orthorhombic YRh3Si2 (No. 74)
functional: r2SCAN
magnetic moment: 0.0 μB per atom

monoclinic V8AlC4 (No. 12)
functional: r2SCAN
formation energy: -0.5 eV per atom

thortveitite-type Sc2Si2O7
functional: HSE06
birefringence at 248 nm on HSE06's bands: 0.076
refractive index at 248 nm on HSE06's bands: 1.87

tetragonal Sr2MgWO6, gap: HSE06, wavelength: 589, thickness: 500
functional: r2SCAN with independent particles and HSE06's gap
spread of the onset of absorption between polarisations: 0.01 eV
absorption coefficient at 589 nm: 0.00 per μm
limiting solar efficiency of a film 500 nm thick: 0.0 %
electronic permittivity by independent particles: 4.17
Abbe number: 26.5

C5N4 (I-4), temperature: 1200
functional: r2SCAN
lattice thermal conductivity in its best direction at 1200 K by the Boltzmann equation in r2SCAN: 56.03 W/(m K)
mean lattice thermal conductivity with one isotope of each element at 1200 K by the Boltzmann equation in r2SCAN: 56.16 W/(m K)
share of the heat-carrying phonons' scattering that is by four-phonon collisions at 1200 K by the Boltzmann equation in r2SCAN: 7.0 %
free path beyond which half of the heat is carried at 1200 K by the Boltzmann equation in r2SCAN: 23.2 nm
lattice thermal conductivity along a at 1200 K by the Boltzmann equation in r2SCAN: 55.89 W/(m K)
lattice thermal conductivity along b at 1200 K by the Boltzmann equation in r2SCAN: 55.89 W/(m K)

trigonal Li2SrSiO4 (No. 152)
functional: r2SCAN
density: 3.56 g/cm³
energy above competing phases: -20 meV/atom
cohesive energy: 5.50 eV/atom

α-quartz-type BAsO4
functional: r2SCAN
density: 4.00 g/cm³
energy above competing phases: 30 meV/atom
cohesive energy: 5.20 eV/atom
experimental value: density 4.004 g/cm³ (high-pressure trigonal, quartz type, calculated from X-ray cell)

monoclinic SrMo5O8 (No. 14), gap: HSE06, wavelength: 1000, pitch: 450, height: 499
functional: Meep, on r2SCAN with the gap of HSE06
efficiency of a flat lens's zone at 1000 nm: 11.2 %

Cu2GaAlSe4 (I-4)
functional: strained cells' levels (r2SCAN, without spin-orbit coupling)
holes' deformation potential: 1.4 eV

tetragonal ordered Mg0.5Zn0.5Te (No. 115)
functional: derived from AMSET without the carriers' screening of phonons (r2SCAN's bands fitted to HSE06's, with spin-orbit coupling), and from the phonons' Boltzmann equation (r2SCAN)
peak figure of merit with electrons at 600 K for the lattice scaled from 300 K: 0.053

MgNi2Sn2 (P-3m1), (0001) surface, no spin
functional: r2SCAN
work function: 4.7 eV

HfTa2AlC2 (P63/mmc)
functional: the Boltzmann equation for a metal (on r2SCAN's electron-phonon coupling, with PBEsol's spin-orbit correction)
mean free path of electrons at 300 K in r2SCAN, with any correction for spin-orbit coupling: 10.1 nm
phonon-limited resistivity at 300 K in r2SCAN, with any correction for spin-orbit coupling: 21.58 μΩ cm
resistivity at 300 K of a square wire 8 nm wide in r2SCAN, with any correction for spin-orbit coupling: 28.8 μΩ cm
Drude lifetime of the electrons at 300 K: 17.3 fs
ratio of the highest to the lowest resistivity by direction in r2SCAN, with any correction for spin-orbit coupling: 4.53
phonon-limited resistivity at 300 K along the best direction in r2SCAN, with any correction for spin-orbit coupling: 15.98 μΩ cm

antifluorite K2Te, (111) face
functional: r2SCAN+rVV10
surface energy: 0.2 J/m²

monoclinic Ag3BiSe4 (No. 12)
functional: r2SCAN+rVV10
density: 7.76 g/cm³
energy above competing phases: 27 meV/atom
cohesive energy: 3.05 eV/atom
states at Fermi level: 0.37 per eV per atom

Nb5Ga3 (I4/mcm), (301) surface
functional: PBEsol
surface energy: 2.5 J/m²

orthorhombic ordered Ge0.5Si0.5O2 (No. 20)
functional: r2SCAN
density: 3.18 g/cm³
energy above competing phases: 51 meV/atom
cohesive energy: 5.69 eV/atom

orthorhombic LiGe2N3 (No. 36), temperature: 300, mass of: Li, mass: 40.0
functional: Boltzmann equation in r2SCAN, with Li's mass set to 40
mean lattice thermal conductivity at 300 K by the Boltzmann equation in r2SCAN, with one element's mass changed: 34.01 W/(m K)
lattice thermal conductivity in its best direction at 300 K by the Boltzmann equation in r2SCAN, with one element's mass changed: 40.65 W/(m K)
lattice thermal conductivity in its worst direction at 300 K by the Boltzmann equation in r2SCAN, with one element's mass changed: 27.76 W/(m K)
ratio of the best direction's lattice thermal conductivity to the worst's at 300 K by the Boltzmann equation in r2SCAN, with one element's mass changed: 1.46
mean lattice thermal conductivity with one isotope of each element at 300 K by the Boltzmann equation in r2SCAN, with one element's mass changed: 36.13 W/(m K)
mean width of the phonons, as a share of their frequency, at 300 K by the Boltzmann equation in r2SCAN, with one element's mass changed: 0.92 %

rhombohedral TiNbC2 (No. 166)
functional: r2SCAN
bulk modulus: 287 GPa

Nd2Rh2Pd4B (P4/mmm)
functional: r2SCAN, with independent particles
film's extinction coefficient k at 365 nm: 2.77
film's refractive index n at 365 nm: 2.82

tetragonal AgGaS2
functional: HSE06
volume: 22 Å³ per atom
experimental value: volume 21.15 Å³/atom (diffraction)

ZnTa2O6 (Imm2)
functional: r2SCAN+rVV10
volume: 12 Å³ per atom
experimental value: ZnTa2O6 (Pbcn): volume 11.32 Å³/atom (diffraction)

rhombohedral MnZrO3 (No. 161), temperature: 300, mass of: Zr, mass: 47.9
functional: Boltzmann equation in r2SCAN+U, with Zr's mass set to 47.9
mean width of the phonons, as a share of their frequency, at 300 K by the Boltzmann equation in r2SCAN+U, with one element's mass changed: 2.50 %
share of the lattice thermal conductivity that is tunnelling between modes at 300 K by the Boltzmann equation in r2SCAN+U, with one element's mass changed: 8.00 %
share of the heat-carrying phonons' scattering that is by four-phonon collisions at 300 K by the Boltzmann equation in r2SCAN+U, with one element's mass changed: 8.0 %
free path beyond which half of the heat is carried at 300 K by the Boltzmann equation in r2SCAN+U, with one element's mass changed: 40.7 nm

tetragonal ErFe2Ge2 (No. 139)
functional: r2SCAN
shear modulus: 58 GPa
Young's modulus: 149 GPa

WAl5 (P6322), (10-10) surface
functional: r2SCAN
surface energy: 1.7 J/m²